Q: What does DFT-LDA give for a (010)-oriented surface of orthorhombic WPt2 [Immm] (film 3.9 angstroms in thickness)?
A: The vacuum work function is 5.72 eV.

Task: estimate the HSE06 hybrid DFT result for a neutral Cu interstitial in Y2MnSe4 [Fd-3m] (28-atom cell) (remark: doubtful: the moment doesn't fit the electron count, so bands are partly filled on this k-mesh).
Answer: computed largest energy gap near the Fermi level 1.561 eV, computed ε(lowest unoccupied) − ε(highest occupied) 0.000 eV, net μ_spin per cell 19.5 Bohr magnetons and highest spin moment of any atom 4.505 Bohr magnetons

Q: What does DFT-LDA give for a neutral In vacancy in AgCu4In [F-43m] (24-atom cell, from the pure elements) (remark: doubtful: it includes the strain energy of another functional's geometry)?
A: The formation enthalpy is 2.20 eV.

Task: estimate the vdW-DF3-opt1 result for CaPd2Ag4 [I4/mmm].
Answer: density of states N(E) averaged over approximately EF ± 0.4 eV 0.343 states/eV per atom

Task: estimate the r²SCAN+D3(BJ)+SOC result for a 2D sheet of rhombohedral AcFBrI [R3m] (N = 2 layers).
Answer: electron band mass 0.58 m₀

Task: estimate the rVV10 result for monoclinic CuAlSe2 [C2].
Answer: volume 21.9 Å³/atom
Experimentally, CuAlSe2 (I-42d) has a volume of 21.54 Å³/atom (diffraction).

Q: What does r²SCAN+SOC give for a (110)-oriented surface of orthorhombic TiSnS3Se [Imm2] (film 5.0 angstroms in thickness) (remark: doubtful: it includes the strain energy of another functional's geometry)?
A: The surface energy γ is 0.37 J/m².

Q: What does evGW@r²SCAN give for LiCu2TaSe4 [P-42m]?
A: The computed energy band gap is 2.86 eV.

Task: estimate the r2SCAN meta-GGA result for Mg2YNi [Cmcm].
Answer: density of states N(E) averaged over approximately EF ± 0.2 eV 0.576 states/eV per atom

Task: estimate the r²SCAN+rVV10 result for orthorhombic GeO [Pmn21].
Answer: volume 15.3 Å³/atom

Task: estimate the GGA-PBEsol result for a slab model of the (10-11) surface of Pt2Sn5 (approximately 8 Å thick).
Answer: lattice parameter a 4.557 Å, lattice parameter b 18.44 Å, average nearest-neighbor distance 2.736 Å and vertical distance between the top and bottom atoms 6.789 Å

Q: What does GGA-PBEsol give for Ni10InSn5 [Immm]?
A: The compression modulus is 158 GPa.